DFT results

Experimentally, bulk PbHfO3 (perovskite, Pbam) has a band gap of 3.4 eV (optical measurement). HSE06 gives the (110) surface of PbHfO3 (space group C2/m) (7.5 Å film) a calculated bandgap energy of 3.91 eV.
HISS gives the (101) surface of V8Sn (space group I4/mmm) (5.8 Å film) a calculated bandgap energy of 0.00 eV.
PBEsol gives Mg4Zr5(100) surface (space group I4/mmm) (film 14.1 angstroms in thickness) a calculated bandgap energy of 0.00 eV.
PBEsol gives TiV2WN2(010) surface (space group Imm2) (film 6.3 angstroms in thickness) a calculated bandgap energy of 0.00 eV.
HSE06 predicts that ScGeSe3 (space group Cmc21) has a calculated bandgap energy of 0.00 eV.
PBEsol predicts that BaAg2Sn2 (space group Fmmm) has a calculated bandgap energy of 0.00 eV.
r2SCAN gives calcium nitride fluoride (space group Fd-3m) a calculated bandgap energy of 2.28 eV.
HSE06 gives Sn3Ge2Si(100) surface (space group I-4m2) (d_slab = 8.6 Å, hydrogen termination) a calculated bandgap energy of 1.47 eV.
r²SCAN+D3(BJ)-ATM predicts that Al2Ga4P5As (space group P1) has a calculated bandgap energy of 1.78 eV.
HSEsol predicts that Ba3Mg4La(110) surface (space group P4/mmm) (film 11.7 angstroms in thickness) has a calculated bandgap energy of 0.00 eV.
LDA predicts that ZrNb5Ir2 (space group P-4m2) has a calculated bandgap energy of 0.00 eV.
HSE06 gives Pt6Ni5P(010) surface (space group Immm) (film 10.4 angstroms in thickness) a calculated bandgap energy of 0.00 eV.
rVV10 gives a sheet of GaAl2Te3 (space group C2/m) (2 layers) a calculated bandgap energy of 1.38 eV.
HSE03 gives CaPdIn4 (space group Cmcm) a calculated bandgap energy of 0.00 eV.
HSE06 predicts that Mg3Y3IrPt2 (space group P-62m) has a calculated bandgap energy of 0.00 eV.
HISS predicts that ScHfRhCo(110) surface (space group F-43m) (film 8.9 angstroms in thickness) has a calculated bandgap energy of 0.00 eV.
HSE06 gives Zn2Cr3O8(100) surface (space group C2/m) (film 4.7 angstroms in thickness) (remark: doubtful) a calculated bandgap energy of 1.83 eV.
HSEsol predicts that AuAg2In(10-10) surface (space group P-3m1) (film 13.1 angstroms in thickness) has a calculated bandgap energy of 0.00 eV.
PBEsol gives V3NiPt (space group Cmcm) a calculated bandgap energy of 0.00 eV.
vdW-DF2 predicts that Pt2Ag5(001) surface (space group C2/m) (film 12.4 angstroms in thickness) has a calculated bandgap energy of 0.00 eV.
PBEsol+DMFT gives CuAgMnSiS4 (space group I-4) a calculated bandgap energy of 2.08 eV.
evGW@r²SCAN predicts that BaSr3Hf2Se8 (space group Pm) has a calculated bandgap energy of 3.58 eV.
optPBE-vdW gives BaPdS2 (space group Cmcm) a calculated bandgap energy of 0.23 eV.
HSE06 gives TiCu8 (space group I4/mmm) a calculated bandgap energy of 0.00 eV.